compound, symmetry, case, measured, method, remark, result
CuTa3Nb2Ru6, P4mm, -, -, GGA-PBEsol, -, calculated energy gap 0.00 eV
TiSn2Se3S3, R3, -, -, HSE06+D3(BJ), doubtful: it includes the strain energy of another functional's geometry, ΔH_f -0.73 eV/atom
MgZn5Se4Te2, P31m, -, -, r²SCAN+D3(BJ), doubtful: it includes the strain energy of another functional's geometry, ΔH_f -0.82 eV/atom
C4HP5, P2_1/c, -, -, r²SCAN+D3(BJ), -, mean distance between the P site and its first-shell neighbors 1.808 Å
SrBF5, Pmn2_1, -, -, HSE06+BSE, -, optical extinction coefficient at a wavelength of 193 nm 0.000
ordered Ba0.5Sr0.5FeO3, P4/mmm, strained +2.25% in shear between [001] and [100], -, GGA-PBEsol, -, net spin moment 0.72 μ_B/atom
Ni3Fe, Pmmn, -3% biaxial strain parallel to (001), unstrained Ni3Fe (Pm-3m): saturation moment per atom 1.183 μB (magnetic induction), AM05, -, net spin moment 1.11 μ_B/atom
BaCaMnO4, I4mm, -, -, HSE, doubtful, hole effective mass (harmonic mean over directions) 1.097 m0
TeAsI, P2_1/m, +1.2% biaxial strain parallel to (100), -, r²SCAN+D3(BJ), -, volume per atom 33.3 Å³/atom
ordered In1.5Al1.5As2Bi, Cm, -, -, r²SCAN, -, D_calc 5.551 g/cm3; average nearest-neighbour interatomic distance 2.571 Å; lattice constant a 16.02 Å; unit cell dimension b 4.292 Å; c-axis lattice parameter 10.34 Å; lattice parameter β (conventional cell) 105.8 deg
MoGa, Pnma, -, -, GGA-PBEsol, -, DOS near E_F (about ±0.2 eV) 1.001 states/eV per atom; energy difference ΔE with respect to the I41/amd phase -12.05 meV/atom
Rb2VSeCl5, I4mm, -, -, GGA-PBEsol, doubtful, electron band mass 2.35 m0
PtCo8, I4/mmm, -, -, r²SCAN, -, D_calc 10.76 g/cm3; average nearest-neighbour interatomic distance 2.462 Å; lattice constant a 7.599 Å; c-axis lattice parameter 3.562 Å; mean bond length between the Co site and its 12 nearest neighbours 2.524 Å
Mo2Al2C, P6_3/mmc, -, -, BEEF-vdW, -, volume per atom 14.7 Å³/atom
Zn2P2O7, P2_1/c, -, -, GGA-PBEsol, without LO-TO splitting, maximum zone-center phonon frequency (no LO-TO splitting) 1166 1/cm
Sn4ZnTe5, I4, -, -, GGA-PBEsol, -, volume per atom 29.3 Å³/atom
NaZn2AlSe4, Aem2, -, -, HSE, doubtful: it includes the strain energy of another functional's geometry, energy difference ΔE with respect to the I-42m ordered configuration 23.88 meV/atom
ordered Zr0.5Ti0.5AsSe, C2/c, -, -, GGA-PBEsol, -, ΔH_f -1.05 eV/atom
ZnY2SiN4, I-42m, -, -, HSE, -, volume per atom 14.1 Å³/atom
PbHg4S3Te2, I4/mmm, -, -, r²SCAN, -, calculated energy gap 0.00 eV
ZnSn3O4, P4mm, -, -, DFT-LDA, -, calculated energy gap 1.16 eV
MnCoFe2, P4/mmm, "+1.5% strain along the [001] axis, no transverse cell relaxation", -, GGA-PBEsol, -, DOS near E_F (about ±0.2 eV) 1.122 states/eV per atom; avg. Fermi velocity v_F 2.085 10⁵ m/s; electron spin polarization in an energy window around E_F 7.83 %; highest spin magnetic moment among all atomic sites 2.302 Bohr magnetons; spin-orbit-induced magnetic anisotropy energy (positive for an easy axis) 0.025 meV/atom; magnetocrystalline anisotropy energy density (positive for an easy axis) 0.362 MJ/m³
C16H6N4O4, P21, at 1.5 GPa, "C16H6N4O4 (P21) at ambient pressure: volume 10.83 Å³/atom (100 K, diffraction)", PET-OMAD-S+D3(BJ) (machine-learned potential), -, volume per atom 9.5 Å³/atom
CrCu3, Pm-3m, keeping the CrIr3 lattice, -, PET-OMat-S (machine-learned potential), -, VRH shear modulus G 29.06 GPa; Young's modulus (Voigt–Reuss–Hill average) 77.47 GPa; elastic stiffness c11 96.65 GPa; elastic stiffness c12 67.58 GPa; elastic stiffness c44 46.07 GPa; ν_VRH 0.333
CsHg2AlTe4, I222, -, -, GGA-PBEsol, -, calculated lowest direct bandgap 1.177 eV
AgAlSe2O8, C2/m, pressurized to 4 GPa, -, TPSS, -, electron band mass 0.45 m0
C2N2S3, Pnma, keeping the C2N2Se3 lattice, -, MS-PBEl, doubtful, hole effective mass (harmonic mean over directions) 2.508 m0
Mn2AlB2 MAB phase, Cmmm, +2.4% biaxial strain parallel to (100), -, GGA-PBEsol, -, longest Al bond length in the first coordination shell 2.311 Å; lattice strain Δd/d_0 of the (100) planes -1.538 %
NbGe2, I4/mmm, +0.75% biaxial strain parallel to (001), -, r²SCAN+D3(BJ)-ATM+SOC, -, volume per atom 16.3 Å³/atom
Au7Ni, I4/mmm, -, -, GGA-PBEsol, -, volume per atom 16.2 Å³/atom
ordered W0.5Mo0.5IrNi2, Amm2, -, -, GGA-PBEsol, -, D_calc 14.83 g/cm3; average nearest-neighbour interatomic distance 2.558 Å; lattice constant a 4.230 Å; unit cell dimension b 5.283 Å; c-axis lattice parameter 9.006 Å; mean bond length between the Ni site and its 12 nearest neighbours 2.607 Å
FeCoPtNi, Pmmm, +0.5% biaxial strain parallel to (001), -, GGA-PBEsol, -, volume per atom 12.0 Å³/atom